DFT results

| compound | symmetry | case | functional | remark | result | observed |
|---|---|---|---|---|---|---|
| GaSr2BaO | P4/mmm | - | HSE06 | - | calculated band gap E_g 0.00 eV | - |
| AlIn3As2Sb2 | Cmm2 | +1% uniaxial strain along [010] | HSE06 | - | min. optical phonon freq. at Γ (imag. as negative) 48.00 cm⁻¹ | - |
| AuRb3CsICl2 | Pm | - | r2SCAN | doubtful | m_e* 0.79 m₀ | - |
| RbAuS2O8 | P-1 | - | LDA | - | volume per atom 13.6 Å3/atom | volume = 14.54 Å³/atom (diffraction) |
| Ni2Mg2Ca | I4/mmm | - | HSE06 | - | bulk modulus 59 GPa | - |
| BaPb2O3 | C2/c | - | MACE-MPA-0 (machine-learned potential) | - | ΔH_f -1.75 eV atom⁻¹ | - |
| Au2SrP | I-4m2 | - | r2SCAN | - | intrinsic resistivity at 300 K 144.7 μΩ-cm | - |
| AlBiO3 | Cm | - | PBEsol | - | min. optical phonon freq. at Γ (imag. as negative) 75.88 cm⁻¹ | - |
| Mg2Hg3SeTe4 | R3m | - | PBEsol | - | elastic stiffness constant C44 10.35 GPa; Poisson's ratio (Voigt–Reuss–Hill average) 0.362; polycrystalline longitudinal sound velocity 3.010 km s⁻¹; isotropic aggregate V_S 1.399 km s⁻¹; θ_D from elastic constants 146.3 K | - |
| Ca4SeTe3 | Cmmm | - | LDA | doubtful | direction-averaged optical dielectric constant 6.972; zero-frequency electronic refractive index (directional average) 2.640 | - |
| Au2YGe2 | I4/mmm | - | HSE06 | - | calculated band gap E_g 0.00 eV | - |
| β-GaS | P63/mmc | - | PBEsol on HSE06 bands + SOC | - | 300 K electron mobility averaged over x, y and z 45.21 cm² V⁻¹ s⁻¹; basal-plane electron mobility at room temperature 53.31 cm² V⁻¹ s⁻¹; c-axis electron mobility at room temperature 28.99 cm² V⁻¹ s⁻¹; μ_e along the stress axis at room temperature 28.99 cm² V⁻¹ s⁻¹; mean electron mobility transverse to the applied stress at room temperature 53.31 cm² V⁻¹ s⁻¹; one-third of the trace of the hole mobility tensor at room temperature 67.76 cm² V⁻¹ s⁻¹ | electron mobility = 25 cm²/(V s) (single crystal, 298 K, Hall mobility, n-type, under illumination, photo-Hall effect), electron mobility = 12 cm²/(V s) (Hall mobility), hole mobility = 80 cm²/(V s) |
| SiSn | P-6m2 | -0.8% biaxial strain in the (0001) plane | B3PW91 | - | volume per atom 26.8 Å3/atom | - |
| ZnTe (zinc telluride) | P6_422 | +2.25% uniaxial strain along [0001], other dimensions held | PBEsol | - | E(ε) − E(0) 3.668 meV atom⁻¹; uniaxial stress (+ tensile, − compressive) 2.051 GPa | - |
| InSn3O | Pm-3m | +2% biaxial strain in the (001) plane, other dimensions held | LDA | - | electronic DOS in a window of about ±0.2 eV centered on the Fermi energy 0.387 states/eV per atom; E(ε) − E(0) 8.036 meV atom⁻¹; ⟨σ_∥⟩ (tension positive) 2.951 GPa | - |
| InAgCu | Cc | - | WC | - | electronic DOS in a window of about ±0.4 eV centered on the Fermi energy 0.228 states/eV per atom | - |
| Al3InP3As | Amm2 | at 1 GPa | LDA | - | calculated minimum vertical band gap 1.037 eV | - |
| Al2Ca3As4 | C2/c | -1.2% biaxial strain in the (010) plane | PBEsol | - | min. optical phonon freq. at Γ (imag. as negative) 77.36 cm⁻¹ | - |
| Zn2La2AsSbO2 | P4mm | +2.4% biaxial strain in the (001) plane, other dimensions held | GAM | - | min. optical phonon freq. at Γ (imag. as negative) 27.53 cm⁻¹ | - |
| TaLaSi3 | P6_3/mmc | - | r2SCAN | - | basal-plane ρ_e-ph at room temperature 56.19 μΩ-cm; c-axis ρ_e-ph at room temperature 38.07 μΩ-cm; λ 0.630; 300 K electron mean free path 5.374 nm | - |
| PdGe (palladium monogermanide) | P2_13 | - | PBEsol | - | electronic DOS in a window of about ±0.2 eV centered on the Fermi energy 0.327 states/eV per atom | - |
| RhTi2 | I4/mmm | - | AM05 | - | volume per atom 14.8 Å3/atom | - |
| CaLiPb | I4/mmm | - | PBEsol | - | volume per atom 26.4 Å3/atom | CaLiPb (P-6m2): volume = 25.73 Å³/atom (293 K, diffraction) |
| GaInY | P3m1 | - | BEEF-vdW | - | volume per atom 23.6 Å3/atom | - |